Simulation summary

According to PBE, GeMoSi [I4mm, #107] (uniaxial strain ∥ [110]: +4.5%) has a lattice parameter a of 3.346 Å, a c-axis length of 8.030 Å, a D_calc of 7.274 g/cc, a mean distance to the closest neighbouring atom of 2.622 Å, a min. Mo–1NN distance of 2.633 Å and a largest Mo–ligand distance in the first coordination shell of 2.772 Å.
According to MACE-MPA-0 (machine-learned potential), ordered Sn0.25Ge0.25Si0.5O2 [Cmmm, #65] (remark: without LO-TO splitting) has a maximum zone-center phonon frequency (no LO-TO splitting) of 870 cm^-1.
At the vdW-DF-cx level, CrMoTe4 [P-6m2, #187] (+0.75% shear, axes [11-20] and [1-100]) shows a DOS within ~0.2 eV of E_F of 0.378 states/eV per atom, a spin polarization P close to the Fermi level of 78.01 % and a maximum spin magnetic moment on a single atom of 2.380 μ_B.
According to r2SCAN+D3(BJ), I3In [P21/c, #14] ((001)-plane biaxial strain: +3%) has a lattice parameter a of 10.16 Å, a cell length b of 6.305 Å, a c-axis length of 11.87 Å, a D_calc of 4.539 g/cc, a mean distance to the closest neighbouring atom of 2.719 Å and a min. In–1NN distance of 2.670 Å. In the lab, unstrained I3In (monoclinic, P21/c) shows a density of 4.69 g/cm³ (298 K).
According to PET-MAD-S 1.6 (machine-learned potential), hexagonal CuS has a V/N of 16.8 Å3/atom. Experimentally, it has a volume of 16.82 Å³/atom (55 K, diffraction).
At the r2SCAN level, rock-salt NZr [Fm-3m, #225] shows a DOS within ~0.2 eV of E_F of 0.323 states/eV per atom and an avg. Fermi velocity v_F of 10.48 10⁵ m/s.
According to PBEsol, MgO3Ru [C2/c, #15] (remark: doubtful: it includes the strain energy of another functional's geometry) has a total-energy difference E − E_R-3 of 54.49 meV per atom.
According to PBE, diamond-cubic Ge [Fd-3m] has a V/N of 24.0 Å3/atom. Experiment gives it a volume of 22.63 Å³/atom (298 K, diffraction).
According to PBE+D3(BJ), ordered Mg0.2Zn0.8O [R3m, #160] has a V/N of 12.2 Å3/atom.
According to PET-MAD-S 1.6 (machine-learned potential), ordered Mg0.2Zn0.8S0.6Se0.4 [R3m, #160] (uniaxial strain ∥ [1-100]: +2.4%) has a strain energy of 3.012 meV per atom and a uniaxial stress (tension positive) of 1.909 GPa.
According to HSE06, O2V(B) has a maximum spin magnetic moment on a single atom of 0.818 μ_B.
At the PBE level, BGa2InSb4 [P3m1, #156] (remark: doubtful) shows a DOS within ~0.2 eV of E_F of 0.100 states/eV per atom.
According to r2SCAN, SeSn3Te2 [C2/m, #12] has a V/N of 30.6 Å3/atom.
At the LDA level, Na2O [Pn-3m, #224] shows a V/N of 19.8 Å3/atom. In the lab, Na2O (Fm-3m) shows a volume of 14.25 Å³/atom (diffraction).
At the PET-OMAD-S (machine-learned potential) level, ordered Ta0.5Nb0.5 [P4/nmm, #129] ((001)-plane biaxial strain: -3%) shows a strain energy of 16.47 meV per atom and a mean in-plane normal stress in the tension-positive convention of -5.886 GPa.
According to PET-OMat-S (machine-learned potential), HfN3Zr2 [P-3m1, #164] has a V/N of 12.0 Å3/atom.
At the PBEsol level, GaAl6P7 [R3m] (+3% uniaxial strain along [1-100]) shows a strain energy of 7.042 meV per atom and a uniaxial stress (tension positive) of 3.740 GPa.
At the PBE level, ordered In0.5Ga0.5As0.5Sb0.5 [Pmm2, #25] (uniaxial strain ∥ [100]: +1.2%) shows a strain energy of 0.859 meV per atom and a uniaxial stress (tension positive) of 0.789 GPa.
According to PBE, Ga2MnNi3V2 [Pn-3m, #224] has a V/N of 12.1 Å3/atom.
According to PBEsol, SrRuO3 [Imma] (+3% biaxial strain in the (001) plane, other dimensions held) has a mean distance to the closest neighbouring atom of 2.109 Å, a min. Sr–1NN distance of 2.493 Å and a largest Sr–ligand distance in the first coordination shell of 2.605 Å.
According to PET-OMat-S (machine-learned potential), CdZnS2 [P3m1] has a V/N of 23.1 Å3/atom.
According to HSE06, O2Ti [P42/nmc, #137] (at 16 GPa) has a computed bandgap of 3.96 eV. Measurements on O2Ti (phase not stated) at ambient pressure find a band gap of 3.2 eV.
According to GW (G0W0 from PBE), hexagonal CrSi2 (uniaxial ε_[0001] = +2.4%, ε_⊥ = 0) has a computed bandgap of 0.54 eV. In the lab, unstrained CrSi2 (C40 hexagonal, P6222) shows a band gap of 0.35 eV (indirect).
At the PBE level, PbSb2O6-type CaO6Sb2 [P-31m, #162] shows a V/N of 13.9 Å3/atom. In experiments on it, the volume is 13.27 Å³/atom (294 K, diffraction).
At the PBEsol level, α-quartz SiO2 [P3121] shows a D_calc of 2.592 g/cc, a lattice parameter a of 4.950 Å and a c-axis length of 5.441 Å. In experiments on it, the density is 2.651 g/cm³ (low quartz (trigonal)) and a = 4.913, c = 5.405 Å (alpha quartz, 298 K, X-ray powder diffraction).
At the HSE06 level, YScAl2O6 [P-3m1] (-1.2% biaxial strain in the (10-10) plane) shows a computed bandgap of 5.72 eV.
According to r2SCAN, FeMnPt6 [Fm-3m, #225] has a C44 of 112.7 GPa, a maximum spin magnetic moment on a single atom of 4.082 μ_B, a Poisson's ratio (Voigt–Reuss–Hill average) of 0.335, a longitudinal sound velocity v_l (polycrystalline) of 4.428 km/s, a transverse sound velocity v_t of the polycrystalline aggregate of 2.208 km/s and an elastic-constant Debye temperature T_D of 300.3 K.
At the PBEsol level, Co [Fm-3m, #225] shows a D_calc of 9.447 g/cc, a mean distance to the closest neighbouring atom of 2.447 Å, a lattice parameter a of 3.460 Å and a smallest separation between any cobalt atom and another atom of 2.447 Å. As measured, Co (Fm-3m) has a density of 8.8 g/cm³ (fcc, 298 K) and a = 3.55 Å (fcc, 298 K).
At the HSE06@PBE level, GeN4Si2 [Pm, #6] (+3.38% shear, axes [001] and [010]) shows a computed bandgap of 5.18 eV.
At the PBE level, CoNiRuSi6 [Imm2, #44] shows a DOS within ~0.2 eV of E_F of 0.347 states/eV per atom.
According to PBEsol, Ba2O6SnZr [P4/mmm, #123] has a m_e* of 0.31 m_0.
At the optB88-vdW level, face-centered cubic Pt shows a Fermi-level density of states of 2.117 states/eV per atom, an avg. Fermi velocity v_F of 3.793 10⁵ m/s, a modulus of rigidity (Hill average) of 52.39 GPa, an E_VRH of 146.8 GPa, a C11 of 301.6 GPa and a C12 of 220.3 GPa. Experiment gives Pt (Fm-3m) a shear modulus of 61 GPa (fcc, commercial purity), a Young's modulus of 172 GPa (293 K), a C11 of 347 GPa (fcc) and a C12 of 250.7 GPa (cubic, single crystal).